Formula  Space group  Case  experiment  Functional  Remark  Result
CoGaAl  P42/mmc  -  -  SevenNet-l3i5 (machine-learned potential)  -  enthalpy of formation -0.46 eV atom⁻¹
GdAgOSe  P4/nmm  -  -  HSE06  -  enthalpy of formation -2.08 eV atom⁻¹
Ti4CuAl  P4/mmm  -  -  LAK  -  calculated E_g 0.00 eV
MgZn2O3  I-4m2  -  MgZn2O3 (alloy, P63mc): band gap 3.99 eV (film, optical transmission)  WC  -  calculated E_g^dir 1.391 eV
HfSn2SiO8  Pmmm  -  -  r²SCAN-L  -  orientationally averaged effective hole mass (harmonic average) 2.141 m_0
Y2InGaC2O2  P3m1  -  -  SevenNet-0+D3(BJ) (machine-learned potential)  -  K_0 151 GPa
CrGa2As2  Ibam  -  -  SevenNet-0 (machine-learned potential)  -  shear modulus (VRH average) 27.82 GPa; modulus of elasticity (Hill average) 75.20 GPa; Poisson's ratio (Hill) 0.352; polycrystalline longitudinal sound velocity 4.306 km/s; transverse wave speed c_T in a polycrystalline solid 2.059 km/s; θ_D^el 266.7 K
MoNi7  Fm-3m  -4.5% isotropic strain within the (001) plane  -  EAM (force field)  -  E_strain 29.32 meV/atom; mean biaxial stress (tension positive) -10.41 GPa
C6H28N6S6Ge2  P-1  -  -  PBEsol  without LO-TO splitting  highest phonon wavenumber at q = 0 (without LO–TO splitting) 3277 cm^-1
Ni2CoAuSe8  C2/m  -  -  PET-OMat-S (machine-learned potential)  -  shear modulus (VRH average) 20.01 GPa; modulus of elasticity (Hill average) 51.91 GPa; Poisson's ratio (Hill) 0.297; polycrystalline longitudinal sound velocity 3.105 km/s; transverse wave speed c_T in a polycrystalline solid 1.667 km/s; θ_D^el 206.5 K
Li2ZnBr2I2  P1  -  -  r2SCAN  -  orientationally averaged effective hole mass (harmonic average) 1.204 m_0
Ba3Be3As2PH3  R3  +2.4% isotropic strain within the (10-10) plane  -  LC-ωPBE  -  calculated E_g^dir 6.988 eV